1. monoclinic CoNi2Pt (space group P2/m, no. 10), at the lattice parameters of CoNi2Cu: DFT (LDA) net magnetic moment μ 0.72 μB per atom
2. CaCO3 (space group Ama2), +2% biaxial strain in the (001) plane, other dimensions held: DFT-PBE E_strained − E_unstrained 3.937 meV/atom, average in-plane normal stress (+ tensile, − compressive) 2.804 GPa
3. rhombohedral SnHgSe2 (space group R-3m, no. 166): DFT-PBE lowest optical-branch frequency at the BZ center (negative for an imaginary mode) 57.44 cm⁻¹
4. trigonal BeZnS2 (space group P3m1, no. 156), (0001) biaxial strain, ε∥ = +3%, ε⊥ = 0: GW (G0W0@PBE) calculated VBM–CBM gap 4.25 eV
5. zinc-blende GaN (space group F-43m): DFT-PBE mean atomic volume 11.8 A^3/atom [experimental value: GaN (P63mc): volume 11.52 Å³/atom (diffraction)]
6. orthorhombic MgNiZn (space group Imma, no. 74): DFT-PBEsol N(E) within ~0.2 eV of EF 0.435 states/eV per atom
7. monoclinic Y4AsO4Cl (space group P2/m, no. 10), uniaxial [010] strain of +1%: DFT-PBE E_strained − E_unstrained 0.680 meV/atom, longitudinal stress in uniaxial tension (+) or compression (−) 1.319 GPa
8. monoclinic Ni4ZnO5 (space group C2/m, no. 12): PBE+U enthalpy of formation -1.32 eV/atom